Computed values

Calculations on beta-Nb2N with PBE yield a density of states within about 0.2 eV of the Fermi level of 0.392 states/eV per atom. With r2SCAN, we obtain for thortveitite-type Mn2V2O7 (+3% uniaxial strain parallel to [100]) a hole mass (harmonic mean over directions) of 1.149 m_e, a largest spin moment on one atom of 4.397 μB and a uniaxial stress, positive in tension of 1.734 GPa. When unstrained Mn2V2O7 (alpha, triclinic, P-1) is measured, the ordered moment is 5.19 μB (single crystal, for Mn, 4 K, single-crystal neutron diffraction refinement). With BLYP, we obtain for TiNiAl2 in I4/mmm (+4.5% uniaxial strain along [001]) a magnetic moment of 0.31 μB/atom. Calculations on monoclinic Pb2SnTiO6 in P2_1/c (biaxially strained by -1.5% in the (001) plane) with PET-OMAD-S (machine-learned potential) yield an energy relative to the unstrained cell of 5.437 meV/atom and a mean in-plane stress, positive in tension of -4.671 GPa. With r2SCAN, we obtain for NiAs-type NiBi in P63/mmc a lowest optical phonon at the zone centre (negative if imaginary) of 93.32 cm⁻¹. Calculations on α-quartz SiO2 in P3221 (at 4.5 GPa) with GLLB-SC yield an electron effective mass of 0.51 m_e. As measured, SiO2 (amorphous) has an electron mass of 0.5 m_e (film, tunnelling effective mass, thermally grown thin oxide, Fowler-Nordheim tunnelling). Calculations on InN in P-6m2 with PBEsol (remark: doubtful) yield a density of states within about 0.2 eV of the Fermi level of 0.171 states/eV per atom. With PBEsol, we obtain for orthorhombic Ti3VSi4 in Pmmm (+2.4% [100] uniaxial strain, lateral dimensions fixed) a density of states within about 0.2 eV of the Fermi level of 0.668 states/eV per atom and a uniaxial stress, positive in tension of 5.293 GPa. Calculations on rhombohedral ScAlCO in R-3m with PBEsol yield a formation energy of -1.77 eV/atom. With optB88-vdW, we obtain for BiInTa2Se8 in P2 (at 0.5 GPa) a volume of 26.2 Å³/atom. Calculations on tetragonal ZnLiAl in P4mm with r2SCAN (remark: doubtful: it includes the strain energy of another functional's geometry) yield a formation energy of 0.01 eV/atom. Calculations on Sr2Br3I in P-6m2 (+2.25% biaxial strain in the (10-10) plane) with LDA yield a lowest optical phonon at the zone centre (negative if imaginary) of 16.86 cm⁻¹, a mean electronic relative permittivity of 2.838 and a long-wavelength refractive index (mean over directions) of 1.685. With revTPSS, we obtain for rhombohedral ScNiO3 in R3 (remark: doubtful: it includes the strain energy of another functional's geometry) a formation energy of -2.03 eV/atom. With PBEsol, we obtain for a 2D sheet of InS (biaxially strained in plane by +6%) an electron affinity of 5.16 eV. Calculations on a 2D sheet of VSn2S6 (biaxially strained in plane by +2%) with PBE yield a work function of 6.04 eV. With PBE, we obtain for monoclinic AlB5P6 in Cm a density of 2.815 g/cm³, a mean distance to the nearest neighbour of 1.999 Å, a lattice constant a of 17.41 Å, a lattice constant b of 3.287 Å, a lattice constant c of 5.500 Å and a β of the conventional cell of 90.13 °. Calculations on CdZnSSe in P3m1 (at 1 GPa) with PET-OMAD-S (machine-learned potential) (remark: without LO-TO splitting) yield a highest zone-center phonon of 323 cm-1. Calculations on tetragonal Pb2NbZrO6 in P4/mmm (ε_biax = +2% in the (001) plane, all other strains zero) with PBE yield a mean distance to the nearest neighbour of 2.247 Å, a shortest distance from Pb to its first shell of neighbours of 2.948 Å and a longest distance from Pb to its first shell of neighbours of 2.983 Å. Calculations on monoclinic ordered Hf0.5Zr0.5S2 in C2/m (biaxially strained by -0.5% in the (100) plane) with PET-OMat-S+D3(BJ) (machine-learned potential) yield an energy relative to the unstrained cell of 0.546 meV/atom and a mean in-plane stress, positive in tension of -0.801 GPa. Calculations on Pb2SnHfO6 in P4/mmm (on the lattice of Pb2SnTiO6) with PBEsol yield a calculated band gap of 2.49 eV. Calculations on trigonal ordered MoSSe0.25Te0.75 in P3m1 (biaxially strained by -1% in the (0001) plane) with LDA yield a calculated band gap of 0.00 eV. Calculations on tetragonal LaTaO4 in P-4m2 with PBEsol yield a hole mass (harmonic mean over directions) of 9.305 m_e. With non-SCC DFTB (tight binding), we obtain for trigonal SiC2 in P-3m1 (biaxially strained by +0.5% in the (0001) plane) an energy relative to the unstrained cell of 0.841 meV/atom and a mean in-plane stress, positive in tension of 2.856 GPa. Calculations on cubic CaMg4La in F-43m with MACE-MPA-0 (machine-learned potential) yield a shear modulus (Hill average) of 20.03 GPa, a Young's modulus (Hill average) of 49.43 GPa, an elastic constant C11 of 54.64 GPa, an elastic constant C12 of 19.12 GPa and an elastic constant C44 of 21.71 GPa.